DFT results

When SnZnO2 (P4/nmm) is calculated with DFT-LDA, the volume is 14.2 Å³ per atom.

We ran vdW-DF-C09 on Ruddlesden-Popper SnBa2O4 (I4/mmm) (ε_biax = -1.2% in the (001) plane) and found that its computed band gap is 2.48 eV.

When ordered Ge0.5Si0.5O2 (F-43m) is calculated with HSE06@PBE, the computed band gap is 6.20 eV.

When V2Mg2BaO8 (R-3) is calculated with r2SCAN meta-GGA, the computed gap between filled and empty bands at the mesh's k-points, which can be wider than the band gap (0 if under 0.1 eV) is 3.76 eV.

When Ti2Si3C5 (P3m1) is calculated with GGA-PBE (remark: doubtful), the hole mass (harmonic mean over directions) is 0.724 m_e.

When ordered Mg0.5Zn0.5Te (P3m1) (ε_biax = +4.5% in the (11-20) plane) is calculated with GGA-PBEsol (remark: doubtful), the static permittivity is 10.7.

When β-Si3N4 (P63/m) (uniaxially strained by +1% along [0001]) is calculated with GGA-PBE, the energy relative to the unstrained cell is 1.528 meV/atom and the uniaxial stress, positive in tension is 4.728 GPa.

Measurements on ZrO2 (tetragonal, P42/nmc) find a smallest direct gap of 5.87 eV (film, nanostructure, 5 nm layers in Al2O3 nanolaminate, Al2O3 absorption subtracted, optical transmission and reflection). We ran TASK on tetragonal ZrO2 and found that its computed smallest direct gap is 5.294 eV.

When PbSiAs2 (R3m) is calculated with rev-vdW-DF2, the density of states within about 0.2 eV of the Fermi level is 0.130 states/eV per atom.

We ran PET-OMAD-S (machine-learned potential) on VTiGe4 (F222) and found that its volume is 14.9 Å³ per atom.

We ran GGA-PBEsol on Pd2LaGe2 (I4/mmm) (8 GPa) and found that its density of states within about 0.2 eV of the Fermi level is 0.535 states/eV per atom.

When CSi3 (P3m1) is calculated with GGA-PBE, the volume is 14.9 Å³ per atom.

We ran GGA-PBEsol on TiCuF6 (P-1) (cell parameters taken from CuSnF6) and found that its net moment is 0.12 μB per atom.

We ran PBE+D3(BJ) on SnPtS4 (P2/m) (-0.75% biaxial strain in the (001) plane) (remark: without LO-TO splitting) and found that its top optical phonon is 334 cm⁻¹.

We ran rVV10 on Bi5SbSe2Te7 (P3m1) and found that its shear modulus (Hill average) is 20.04 GPa, its Young's modulus (Hill average) is 50.58 GPa, its elastic constant C11 is 70.61 GPa, its elastic constant C12 is 20.52 GPa, its elastic constant C13 is 24.86 GPa and its elastic constant C33 is 43.88 GPa.

Experiment gives Pt (Fm-3m) a C44 of 76.5 GPa (single crystal, 300 K), a Poisson's ratio of 0.39 (fcc, 293 K), a longitudinal speed of sound of 3.96 km/s (298 K), a transverse speed of sound of 1.67 km/s (298 K) and a Debye temperature of 240 K (compiled low-temperature limit). We ran GGA-PBE on fcc Pt and found that its elastic constant C44 is 64.00 GPa, its Poisson's ratio (Hill average) is 0.397, its longitudinal speed of sound in a polycrystal is 3.953 km/s, its transverse speed of sound in a polycrystal is 1.637 km/s and its elastic Debye temperature is 220.5 K.

We ran r²SCAN+D3(BJ) on InGa3Se3S (P3m1) (-1% biaxial strain in the (0001) plane) and found that its mean electron mass is 0.19 electron masses.

We ran GGA-PBEsol on TiTaN2 (P-6) and found that its volume is 10.8 Å³ per atom.

When ordered Si0.5Ge0.5 (Imm2) is calculated with DFT-LDA, the transverse speed of sound in a polycrystal is 3.872 km/s and the elastic Debye temperature is 464.8 K.

When Zr2CN (P4/mmm) (+2.25% uniaxial strain along [100], other dimensions held) is calculated with GGA-PBEsol, the lowest optical phonon at the zone centre (negative if imaginary) is 208.1 cm⁻¹.

When HfGeO4 (P-421m) is calculated with MACE-MPA-0+D3(BJ) (machine-learned potential), the elastic constant C44 is 107.9 GPa and the Poisson's ratio (Hill average) is 0.281.

When NaKGeF6 (F-43m) (ε_biax = -0.5% in the (001) plane) is calculated with GGA-PBEsol, the volume is 15.0 Å³ per atom.

We ran GGA-PBEsol on Ni3IrSi4 (Cc) (uniaxially strained by -0.8% along [001]) and found that its density of states within about 0.4 eV of the Fermi level is 0.264 states/eV per atom, its energy relative to the unstrained cell is 0.625 meV/atom and its uniaxial stress, positive in tension is -2.059 GPa.

Experimentally, unstrained ZnO (P63mc) has a highest zone-centre phonon of 551.7 cm⁻¹ (single crystal, 10 K, inelastic neutron scattering). We ran GGA-PBEsol on ZnO (P42/mnm) (ε_biax = +2% in the (001) plane) (remark: without LO-TO splitting) and found that its top optical phonon is 569 cm⁻¹.

We ran GGA-PBEsol on TiZr2NbSi4 (Pmm2) and found that its density of states within about 0.2 eV of the Fermi level is 0.568 states/eV per atom.

We ran HSE06@PBE on BaSrHf2O6 (P4/mmm) and found that its computed band gap is 5.46 eV.

As measured, unstrained Ta2O5 (phase not stated) has an electronic permittivity of 4.84 (refractive index squared) and a refractive index of 2.24 (single crystal, at 514.5 nm). When Ta2O5 (Cmmm) (ε_biax = -1% in the (100) plane) is calculated with GGA-PBEsol, the lowest optical phonon at the zone centre (negative if imaginary) is -76.62 cm⁻¹, the mean electronic relative permittivity is 5.450 and the long-wavelength refractive index (mean over directions) is 2.334.

When HfTi2IrSi4 (Pm) is calculated with r2SCAN meta-GGA, the computed band gap is 0.00 eV.

In the lab, unstrained Cu3SbS4 (I-42m) shows a volume of 19.49 Å³/atom (diffraction). We ran PET-OMAD-S (machine-learned potential) on famatinite Cu3SbS4 (I-42m) (+2% biaxial strain in the (001) plane) and found that its volume is 19.1 Å³ per atom.

We ran HSE06@PBE on Te2Se7 (P1) (at 1 GPa) and found that its computed band gap is 0.56 eV.

We ran PET-OMAD-S (machine-learned potential) on Ta3SiC4 (P-43m) (applied [001]–[110] shear of +2.25%) and found that its energy relative to the unstrained cell is 1.555 meV/atom and its shear stress is 1.828 GPa.

We ran RPBE on NiCo4Si10 (C2/m) (remark: doubtful: it includes the strain energy of another functional's geometry) and found that its energy of formation is -0.42 eV per atom.